First-principles data

## Cs2UO2Br4 in C2/m
PBEsol results
wavenumber of the lowest-lying optical phonon at the Brillouin zone centre (negative if imaginary): 31.05 cm^-1
orientationally averaged electronic relative permittivity εr,∞: 3.301
n_avg (long-wavelength limit, mean over directions): 1.817

## NaRuO3 in R-3c
AM05 results
remark: not the ground state; doubtful
magnetization M: 0.10 μB per atom

## Pb5Se2I6 in C2/m
r²SCAN+rVV10 results
volume per atom: 37.0 Å^3/atom

## Zn2Ga2S2Se3 in P-3m1
HSE06+D3(BJ) results
computed bandgap energy: 1.45 eV

## Zr5Se6Te4 in P-3m1
r²SCAN+rVV10 results
electronic density of states near the Fermi level (within about 0.4 eV): 0.232 states/eV per atom

## SrCrF4 in I4/mcm, collinear AFM, moments changing sign from one (101) plane to the next
M05-2X results
computed min. direct gap: 8.314 eV
maximum site-projected spin moment: 3.765 μ_B

## Cr3Zn in Cmmm
HSE06 results
electronic density of states near the Fermi level (within about 0.2 eV): 0.371 states/eV per atom
average electron speed at the Fermi level: 5.161 10⁵ m/s

## Nb2GeAs3 in P-4m2
PET-MAD-S 1.6 (machine-learned potential) results
B0: 112 GPa

## L12 TiPd3 in Pm-3m
MEAM (force field) results
volume per atom: 14.9 Å^3/atom
experiment: volume 13.94 Å³/atom (diffraction)

## PdAu2F5 in C2/m, +1% [100] uniaxial strain
LDA results
remark: doubtful
electronic density of states near the Fermi level (within about 0.2 eV): 0.341 states/eV per atom

## Fe3PtNi4 in Pmmm, +1% [100] uniaxial strain
r2SCAN results
electronic density of states near the Fermi level (within about 0.2 eV): 0.675 states/eV per atom
DOS spin polarization near EF: -56.85 %
maximum site-projected spin moment: 3.144 μ_B

## RhRu4Ni3 in P2/m
HSE06 results
volume per atom: 12.4 Å^3/atom

## MgSnBi2 in P4/mmm
PBEsol results
electronic density of states near the Fermi level (within about 0.2 eV): 0.519 states/eV per atom
average electron speed at the Fermi level: 9.221 10⁵ m/s

## Sn3Ge6Si5 in R3m
PET-MAD-S 1.6 (machine-learned potential) results
volume per atom: 24.3 Å^3/atom

## YMn2C2 in I4/mmm, collinear AFM, moments changing sign from one (110) plane to the next
r2SCAN results
magnetization M: 0.00 μB per atom

## CrTa4VB6 in P2/m
HSE12s results
computed bandgap energy: 0.00 eV

## PdCo4 in I4/m
PET-OMat-S (machine-learned potential) results
wavenumber of the lowest-lying optical phonon at the Brillouin zone centre (negative if imaginary): 157.8 cm^-1

## FePt2Ni in Pmmm
vdW-DF-cx results
electronic density of states near the Fermi level (within about 0.2 eV): 1.130 states/eV per atom
average electron speed at the Fermi level: 2.980 10⁵ m/s
DOS spin polarization near EF: -33.03 %
maximum site-projected spin moment: 3.008 μ_B

## Na3LiSe4 in Amm2
HSE06 results
remark: doubtful: two programs disagree under PBEsol
lattice constant b: 9.861 Å
c-axis lattice parameter: 9.190 Å

## CaBi2O4 in Fd-3m
PBEsol results
Poisson's ratio (Hill): 0.364
aggregate compressional wave velocity VP: 4.528 km s⁻¹
aggregate shear-wave velocity VS: 2.093 km s⁻¹
Debye characteristic temperature from elastic data: 271.4 K

## Co6N in P-31m, collinear AFM, moments changing sign from one (0001) plane to the next
PBEsol results
electronic density of states near the Fermi level (within about 0.2 eV): 2.138 states/eV per atom
maximum site-projected spin moment: 0.684 μ_B
ΔE vs. the FM-initialized calculation: 118.4 meV per Co atom

## V8Pt in I4/mmm
SevenNet-l3i5 (machine-learned potential) results
volume per atom: 13.9 Å^3/atom

## TiAg6Al5 in Cmmm, ε_biax = +1.5% in the (001) plane
MS2 results
electronic density of states near the Fermi level (within about 0.4 eV): 0.424 states/eV per atom

## MgAgHg2Te4 in Ama2
PBEsol results
remark: without LO-TO splitting
highest phonon wavenumber at q = 0 (without LO–TO splitting): 247 cm^-1